{"compound": "orthorhombic BaRu2Ge2(100) surface", "space_group": "Fddd", "system": "11.0 Å film", "method": "AM05", "remark": "doubtful: it includes the strain energy of another functional's geometry", "E_surf [J m-2]": 1.44}
{"compound": "CaCO3-IIIb", "space_group": "P-1", "system": "v_Ca^{×} defect (8-fold site), 40-atom cell", "method": "MS-B86bl", "calculated maximum gap around the Fermi energy [eV]": 5.523, "calculated electronic gap between occupied and empty levels [eV]": 0.000}
{"compound": "hexagonal Au3Ag3Ga", "space_group": "P63/m", "system": "Cd_Ga defect, 1 in 4", "method": "r²SCAN", "N(E) within ~0.4 eV of EF [states/eV per atom]": 0.264}
{"compound": "HfNb2Mo3", "space_group": "P4/mmm", "system": "Mn substituting for Nb, 1 in 8", "method": "r²SCAN", "N(E) within ~0.4 eV of EF [states/eV per atom]": 0.897}
{"compound": "monoclinic Ga6PAs5", "space_group": "Pm", "system": "Te_As defect (site 3 of 5), 1 in 10", "method": "GAM", "remark": "doubtful: it includes the strain energy of another functional's geometry", "substitution energy [eV]": 0.70}
{"compound": "tetragonal Mg2CdN2", "space_group": "I4/mmm", "method": "r²SCAN", "E_form [eV/atom]": -0.41}
{"compound": "monoclinic InAl3N3As", "space_group": "Pm", "method": "r²SCAN", "lattice parameter a [Å]": 5.395, "lattice parameter b [Å]": 3.393, "unit-cell edge length c [Å]": 6.147}
{"compound": "monoclinic CuBr2", "space_group": "C2/m", "experiment": "a = 7.21, b = 3.47, c = 7.05 Å (on the paper's own axes), density = 4.8 g/cm³", "method": "rev-vdW-DF2", "lattice parameter a [Å]": 7.191, "lattice parameter b [Å]": 3.484, "unit-cell edge length c [Å]": 6.768, "D_calc [g/cc]": 5.010, "average nearest-neighbour interatomic distance [Å]": 2.422, "angle between the a and c axes of the conventional cell [deg]": 119.2}
{"compound": "tetragonal Y2Pt2Pd4B", "space_group": "I4/mmm", "system": "v_Pd^{×} defect, 36-atom cell, from the pure elements", "method": "PBEsol", "formation enthalpy [eV]": 1.58}
{"compound": "15R-SiC", "space_group": "R3m", "system": "Ag substituting for Si (site 2 of 5), 1 in 20", "method": "LDA", "remark": "doubtful: the moment doesn't fit the electron count, so bands are partly filled on this k-mesh", "total magnetization of the cell [μB]": 0.867, "largest single-site spin moment (m_max) [μB]": 0.144}
{"compound": "scheelite-type LiBiF4(101) surface", "system": "14.3 Å film", "method": "r²SCAN", "E_surf [J m-2]": 0.58}
{"compound": "hexagonal RhAl6Ge2(10-10) surface", "space_group": "P-62m", "system": "5.8 Å film", "method": "r²SCAN+SOC", "N(E) within ~0.2 eV of EF [states/eV per atom]": 0.349}
{"compound": "rhombohedral Al2B5N5As2", "space_group": "R3m", "method": "r²SCAN+rVV10", "N(E) within ~0.4 eV of EF [states/eV per atom]": 0.091}
{"compound": "trigonal HfTaSi2C4", "space_group": "P3m1", "system": "N_C defect (next to 3 Hf and 1 Ta), 6.25% N", "method": "r²SCAN", "lattice parameter a [Å]": 3.262, "unit-cell edge length c [Å]": 10.94, "average distance from the impurity site to the 4 nearest atoms [Å]": 2.048, "per-atom volume change ΔV/V0 [%]": -0.461}
{"compound": "monoclinic Y2Zn5Si", "space_group": "P21/m", "system": "v_Zn^{×} defect (5-fold site), 32-atom cell, from the pure elements", "method": "HSE06", "remark": "doubtful: it includes the strain energy of another functional's geometry", "formation enthalpy [eV]": 1.38}
{"compound": "gamma-Nb5Si3", "system": "Rh_Si defect, 1 in 12", "method": "PBEsol", "substitution energy [eV]": 1.23}
{"compound": "trigonal Ta3MoSi2C6", "space_group": "P3m1", "system": "N_C defect (site 5 of 6), 1 in 24", "method": "r²SCAN+SOC", "N(E) within ~0.4 eV of EF [states/eV per atom]": 0.369}
{"compound": "trigonal AuCuIn2Sn4", "space_group": "P3m1", "system": "Cu_Sn^{×} defect (next to 3 Au and 3 In), 32-atom cell, from the pure elements", "method": "optB86b-vdW", "remark": "doubtful: it includes the strain energy of another functional's geometry", "formation enthalpy [eV]": 0.41}
{"compound": "orthorhombic HfZr5In6(001) surface", "space_group": "Immm", "system": "6.6 Å film", "method": "PBEsol", "E_surf [J m-2]": 1.43}
{"compound": "trigonal K2PdNiH6", "space_group": "P-3m1", "method": "PBEsol", "N(E) within ~0.4 eV of EF [states/eV per atom]": 0.112}
{"compound": "tetragonal WFeIr2", "space_group": "P4/mmm", "system": "v_Fe^{×} defect, 32-atom cell, from the pure elements", "method": "PBEsol", "formation enthalpy [eV]": 2.71}
{"compound": "trigonal GdAl2Si2(11-20) surface", "space_group": "P-3m1", "system": "4.2 Å film", "method": "r²SCAN+SOC", "calculated bandgap [eV]": 0.00}
{"compound": "trigonal SrZnO2", "space_group": "P3121", "system": "v_Sr^{×} defect, 36-atom cell, from the pure elements", "method": "PBEsol", "formation enthalpy [eV]": 7.59}
{"compound": "SrYZn2Ga2", "space_group": "C2/m", "system": "La substituting for Sr, 1 in 4", "method": "BEEF-vdW", "remark": "doubtful: it includes the strain energy of another functional's geometry", "substitution energy [eV]": -0.21}
{"compound": "monoclinic K2SrCd2O4(010) surface", "space_group": "C2/m", "system": "5.6 Å film", "method": "LDA", "electron affinity [eV]": 2.77}
{"compound": "trigonal PtTiNb2S8", "space_group": "P3m1", "system": "S_i^{×} defect, 36-atom cell, from the pure elements", "method": "r²SCAN", "remark": "doubtful: it includes the strain energy of another functional's geometry", "formation enthalpy [eV]": 1.88}
{"compound": "monoclinic ordered Mg0.25Cd0.75S0.25Se0.75(010) surface", "space_group": "Cm", "system": "10.6 Å film", "method": "LDA", "remark": "doubtful: it includes the strain energy of another functional's geometry", "E_surf [J m-2]": 0.43}
{"compound": "Fe2Co2Pd", "system": "(101) film, about 11 Å thick (on the ordered crystal's own axes), with Ir for the outermost Co", "method": "r²SCAN", "work function Φ [eV]": 4.71}
{"compound": "cubic ZrCoNiSn(110) surface", "space_group": "F-43m", "system": "11.0 Å film", "method": "LDA", "N(E) within ~0.2 eV of EF [states/eV per atom]": 0.783}
{"compound": "orthorhombic ordered Hf0.5Zr2.5GaO", "space_group": "Amm2", "method": "HSE06", "E_form [eV/atom]": -1.43}
{"compound": "ScSeS", "space_group": "P21", "system": "(100) surface, 14.7 Å film", "method": "r²SCAN+D3(BJ)-ATM", "remark": "doubtful: the cells may differ in a second way, such as a distortion that only some of them made, so their differences needn't come from the stated change", "E_vac − E_VBM [eV]": 4.72}
{"compound": "LaPtAs", "space_group": "P63/mmc", "system": "neutral La vacancy (site 1 of 2), 36-atom cell, from the pure elements", "method": "PET-OMAD-S (machine-learned potential)", "formation enthalpy [eV]": 4.57}